Computed values

zinc-blende InP in F-43m; LDA+SOC; volume: 24.8 Å³ per atom [measured: volume = 25.41 Å³/atom (diffraction)]
rocksalt strontium telluride; PET-OMAD-S (machine-learned potential); volume: 36.1 Å³ per atom